[DFT (r2SCAN)] ordered ZnS0.75Se0.25 in Pmm2, No. 25: theoretical smallest direct gap = 2.349 eV
[MS0] Nb4C3N in P4/mmm, No. 123: theoretical band gap = 0.00 eV
[MACE-MPA-0 (machine-learned potential)] Cu3AsS4 in I-42m, No. 121, uniaxial [100] strain of +1% (remark: without LO-TO splitting): highest zone-center phonon = 287 cm⁻¹
[PET-OMat-S+D3(BJ) (machine-learned potential)] wurtzite aluminum nitride, biaxially strained by -1.2% in the (10-10) plane: mean lattice thermal conductivity at 300 K = 342.9 W/(m K), lattice thermal conductivity across the c axis at 300 K = 351.3 W/(m K), lattice thermal conductivity along the c axis at 300 K = 326.1 W/(m K), mean lattice thermal conductivity at 300 K with a single isotope of each element = 343.4 W/(m K); vs experiment: unstrained AlN (2H, P63mc): thermal conductivity = 2.85 W/(cm K), or 285 W/(m K); unstrained AlN (P63mc): thermal conductivity = 285 W/(m K) (300 K), thermal conductivity = 170 W/(m K) (manufacturer's data)
[AM05] Ba4LiAg3P4 in Imm2 (remark: doubtful: it includes the strain energy of another functional's geometry): energy of mixing from BaAgP and BaLiP in the P63/mmc structure = -0.262 meV/atom
[DFT (PBEsol)] RbBa2SbO in P4/mmm, No. 123: lowest optical phonon at the zone centre (negative if imaginary) = -65.84 cm⁻¹
[optB88-vdW] ordered Ba2.5Ca1.5Cd in P1, No. 1 (remark: doubtful: it includes the strain energy of another functional's geometry): formation energy = -0.12 eV per atom
[optB88-vdW] zinc silicon nitride in R-3m, No. 166 (remark: doubtful: it includes the strain energy of another functional's geometry): formation energy = -0.64 eV per atom
[DFT (r2SCAN)] ZrAuZn2 in Fm-3m: density = 10.58 g/cm³, mean distance to the nearest neighbour = 2.774 Å, lattice constant a = 6.406 Å, mean distance from the Zr site to its 8 nearest neighbours = 2.774 Å
[DFT (PBEsol)] In3ScAl2Sb6 in Pmm2: volume = 32.7 Å³ per atom
[revTPSS] Al3BSb4 in Amm2: volume = 26.5 Å³ per atom
[DFT-LDA] sodium metaborate in Cmc21, No. 36, uniaxial [010] strain of -3% (remark: doubtful: it relaxed to a cell whose proportions differ from the given one's by over 8%): energy relative to the unstrained cell = 1.640 meV/atom, uniaxial stress, positive in tension = -1.278 GPa
[EAM (force field)] Pd2Pt3Ag4 in Fmm2: transverse speed of sound in a polycrystal = 1.822 km/s, elastic Debye temperature = 246.1 K
[PET-OMAD-S (machine-learned potential)] InAl2P2As in I-4m2: lowest optical phonon at the zone centre (negative if imaginary) = 73.70 cm⁻¹
[hybrid DFT (HSE06)] MgIn3 in I4/mmm, No. 139: theoretical band gap = 0.00 eV
[HSE06+D3(BJ)] MgTaI4 in R-3m, No. 166 (remark: doubtful: a missing or small moment may come from starting with too little spin, or none): density of states within about 0.2 eV of the Fermi level = 0.289 states/eV per atom
[HISS] CdSiGeO5 in C2/c: theoretical smallest direct gap = 5.214 eV
[DFT (r2SCAN)] Ir3In in I4/mmm, No. 139: resistivity times mean free path, ρλ (in the basal plane) = 18.76 10⁻¹⁶ Ω m², resistivity times mean free path, ρλ (along c) = 30.02 10⁻¹⁶ Ω m²
[hybrid DFT (HSE06)] Ti2WIn in P4/mmm, No. 123, uniaxial [110] strain of +2% (remark: without LO-TO splitting): highest zone-center phonon = 309 cm⁻¹
[DFT (r2SCAN)] K2MgSiS4 in I-42m, No. 121: volume = 23.5 Å³ per atom
[DFT (PBEsol)] NiAg2Si in I4/mmm, No. 139: formation energy = 0.12 eV per atom
[DFT (r2SCAN)] ordered In0.2Ga0.4Al0.4Sb in I-4m2, No. 119: density = 5.022 g/cm³, mean distance to the nearest neighbour = 2.686 Å, lattice constant a = 4.415 Å, lattice constant c = 31.11 Å, mean distance from the Sb site to its 4 nearest neighbours = 2.701 Å
[DFT (r2SCAN)] YGaGe2 in P4/mmm, No. 123: density = 6.425 g/cm³, mean distance to the nearest neighbour = 3.018 Å, lattice constant a = 4.312 Å, lattice constant c = 4.224 Å, mean distance from the Ge site to its 12 nearest neighbours = 3.028 Å
[PET-MAD-S 1.6 (machine-learned potential)] LaScAuSi2 in I-4m2, No. 119: lowest optical phonon at the zone centre (negative if imaginary) = 68.19 cm⁻¹
[DFT (PBEsol)] BeZn2STe2 in P63mc, No. 186, biaxially strained by +1.5% in the (11-20) plane: lowest optical phonon at the zone centre (negative if imaginary) = 29.21 cm⁻¹
[hybrid DFT (HSE06)] LiSc2In in Cmcm, No. 63: theoretical band gap = 0.00 eV
[DFT (r2SCAN)] ordered Mg0.25Zn0.75O in P-43m, No. 215, at 6 GPa: mean lattice thermal conductivity at 300 K = 31.24 W/(m K), mean lattice thermal conductivity at 300 K with a single isotope of each element = 34.58 W/(m K)
[DFT (PBEsol)] ordered InP0.5Sb0.5 in P3m1, No. 156: elastic constant C44 = 19.67 GPa, Poisson's ratio (Hill average) = 0.296, Vickers hardness (empirical estimate) = 3.665 GPa, longitudinal speed of sound in a polycrystal = 3.969 km/s, transverse speed of sound in a polycrystal = 2.135 km/s, elastic Debye temperature = 228.9 K
[DFT-LDA] Hf2VW in Fm-3m, No. 225: magnetic moment = 0.44 μB per atom
[hybrid DFT (HSE06)] double perovskite barium manganese tungstate in Fm-3m, No. 225 (remark: not the ground state): largest spin moment on one atom = 4.432 μB; vs experiment: ordered moment = 4.5 μB (for Mn, give or take 0.1, at 2 K, by neutron diffraction, on a powder)
[DFT (r2SCAN)] TaVMn in Imma, No. 74: lattice constant a = 4.955 Å, lattice constant b = 4.993 Å, lattice constant c = 6.731 Å, density = 11.44 g/cm³, mean distance to the nearest neighbour = 2.548 Å
[hybrid DFT (HSE06)] potassium bifluoride in R-3m, No. 166: theoretical band gap = 8.74 eV